Calculated properties

With mBJ, we obtain for Sr<sub>2</sub>Bi<sub>2</sub>O<sub>5</sub> [Pnma, No. 62] (based on the r2SCAN crystal structure) a calculated minimum direct band gap of 3.06 eV.
Measurements on CaMgSiO4 (Pnma) find a bulk modulus of 113 GPa (monticellite, 300 K). With LDA, we obtain for monticellite (CaMgSiO4) [Pnma] a B<sub>0</sub> of 118 GPa.
With revPBE, we obtain for Mn<sub>5</sub>Si<sub>3</sub>O<sub>12</sub> garnet an enthalpy of formation of -1.89 eV atom⁻¹.
Experimentally, Bi4Ge3O12 (I-43d) has a C11 of 115.8 GPa (single crystal, 298 K) and a C12 of 27 GPa (single crystal, 298 K). With revPBE, we obtain for eulytine-type Bi<sub>4</sub>Ge<sub>3</sub>O<sub>12</sub> an aggregate shear modulus of 35.8 GPa, a polycrystalline Young's modulus E of 80.8 GPa, an aggregate Poisson's ratio of 0.128, a single-crystal elastic constant C11 of 84.1 GPa, a single-crystal elastic constant C12 of 12.2 GPa and a single-crystal elastic constant C13 of 12.2 GPa.
With LAK, we obtain for rock-salt SrTe [Fm-3m, No. 225] an aggregate shear modulus of 22.5 GPa, a polycrystalline Young's modulus E of 55.7 GPa, an aggregate Poisson's ratio of 0.239, a single-crystal elastic constant C11 of 81.8 GPa, a single-crystal elastic constant C12 of 12.4 GPa and a single-crystal elastic constant C13 of 12.4 GPa.
In experiments on SnS2 (P-3m1), the band gap is 2.2 eV (CdI2 type, berndtite). Calculations on 2H-SnS<sub>2</sub> (geometry: r2SCAN-rVV10) with an optimally tuned hybrid with spin-orbit coupling yield a calculated energy band gap of 2.50 eV.
Calculations on rock-salt VN [Fm-3m] with vdW-DF3-opt2 yield a m<sub>spin</sub>(V) of 0.00 Bohr magnetons.
In the lab, Sb5O7I (P21/c) shows a volume of 19.20 Å³/atom (diffraction). With BEEF-vdW, we obtain for 2MC-Sb<sub>5</sub>O<sub>7</sub>I a mean atomic volume of 22.0 Å³ per atom.
Experiment gives Cr2O3 (R-3c) a formation enthalpy of -1139.7 kJ/mol, or -2.3624 eV/atom (298 K). Calculations on corundum-type Cr<sub>2</sub>O<sub>3</sub> with r2SCANh yield an enthalpy of formation of -2.52 eV atom⁻¹.
Experiment gives YCl3 (C2/m) a volume of 31.05 Å³/atom (diffraction). With revPBE, we obtain for YCl<sub>3</sub> [C2/m, No. 12] (remark: it relaxed far from the starting structure) a mean atomic volume of 43.5 Å³ per atom.
With revPBE+D3, we obtain for KInS2 [C2/c] a calculated energy band gap of 2.28 eV.
When Au (Fm-3m) is measured, the volume is 16.96 Å³/atom (diffraction). With OFR2, we obtain for Au [Fm-3m, No. 225] a mean atomic volume of 17.2 Å³ per atom.
Measurements on LiBa4Ga5Se12 (P-421c) find a = 13.591, c = 6.515 Å (93 K, diffraction). Calculations on LiBa<sub>4</sub>Ga<sub>5</sub>Se<sub>12</sub> [P-42<sub>1</sub>c, No. 114] with revPBE yield a cell length a of 14.036 Å and a lattice parameter c of 6.654 Å.
As measured, GaTe (C2/m) has a formation enthalpy of -78 kJ/mol, or -0.40421 eV/atom (298 K, calorimetry). Calculations on monoclinic GaTe [C2/m] with revPBE+D3 yield an enthalpy of formation of -0.29 eV atom⁻¹.
Calculations on Bi<sub>3</sub>(TeO<sub>6</sub>)(BO<sub>3</sub>) [P6<sub>3</sub>, No. 173] with r2SCANh yield an enthalpy of formation of -1.53 eV atom⁻¹.
With BLYP, we obtain for TmAu<sub>3</sub> [Pmmn, No. 59] an enthalpy of formation of -0.79 eV atom⁻¹.
Measurements on AgInTe2 (I-42d) find a volume of 33.02 Å³/atom (diffraction). With SCAN, we obtain for AgInTe<sub>2</sub> [I-42d, No. 122] a mean atomic volume of 33.5 Å³ per atom.
In experiments on NaCl (Fm-3m), the electronic permittivity is 2.25 (table mostly at 300 K). With LDA, we obtain for rock-salt NaCl [Fm-3m, No. 225] a high-frequency dielectric constant of 2.67.
With r2SCAN0, we obtain for calcite-type CdCO<sub>3</sub> a single-crystal elastic constant C33 of 113 GPa, a single-crystal elastic constant C44 of 38.6 GPa and a single-crystal elastic constant C66 of 49.8 GPa.
With BLYP, we obtain for ordered Ba<sub>0.5</sub>Sr<sub>0.5</sub>TiO<sub>3</sub> [Fm-3m, No. 225] a cell length a of 8.040 Å.
Measurements on V4O7 (P-1) find a formation enthalpy of -635 kcal/mol, or -2.5 eV/atom (298 K). Calculations on V<sub>4</sub>O<sub>7</sub> [P-1, No. 2] with r2SCAN+U yield an enthalpy of formation of -2.51 eV atom⁻¹.
Calculations on T′-phase Nd<sub>2</sub>CuO<sub>4</sub> with PBEsol yield an enthalpy of formation of -2.61 eV atom⁻¹.
Experiment gives ZrN (Fm-3m) a volume of 11.99 Å³/atom (diffraction). Calculations on cubic ZrN with r2SCAN-L yield a mean atomic volume of 12.1 Å³ per atom.
Experiment gives Mg2Si (Fm-3m) a volume of 21.34 Å³/atom (diffraction). Calculations on antifluorite Mg<sub>2</sub>Si with MS2 yield a mean atomic volume of 21.0 Å³ per atom.
Calculations on C14 ScMn<sub>2</sub> with r2SCAN yield a mean atomic volume of 16.7 Å³ per atom.
Experimentally, AgCl (Fm-3m) has an electronic permittivity of 3.9. Calculations on rock-salt AgCl [Fm-3m, No. 225] with HSE06+D3 yield a high-frequency dielectric constant of 4.27.
Calculations on Ca<sub>2</sub>N [R-3m, No. 166] with RPBE yield an enthalpy of formation of -0.62 eV atom⁻¹.
As measured, SmPO4 (P21/c) has b = 6.888 Å (diffraction, on the paper's own axes). With revPBE, we obtain for monoclinic SmPO<sub>4</sub> a cell length a of 6.434 Å, a b of 7.025 Å, a lattice parameter c of 8.184 Å and a lattice parameter β of 125.37 degrees.
Calculations on CuHg(SeO<sub>3</sub>)<sub>2</sub> [P2<sub>1</sub>/c, No. 14] with HSE06, corrected for spin-orbit coupling yield an enthalpy of formation of -0.69 eV atom⁻¹.
With HSE06+D3, we obtain for Ba<sub>2</sub>BiInS<sub>5</sub> [Cmc2<sub>1</sub>, No. 36] an enthalpy of formation of -1.50 eV atom⁻¹.
Calculations on Na<sub>3</sub>Li(SO<sub>4</sub>)<sub>2</sub>·6H<sub>2</sub>O [R3c, No. 161] with optB86b-vdW yield a calculated energy band gap of 5.28 eV.
Measurements on Li2CO3 (C2/c) find a refractive index of 1.43 (monoclinic, at 589 nm, lower of two listed values). With PBE0, we obtain for zabuyelite (Li2CO3) [C2/c] (remark: of the electrons alone, at long wavelengths) a refractive index of 1.51 and a linear birefringence of 0.137.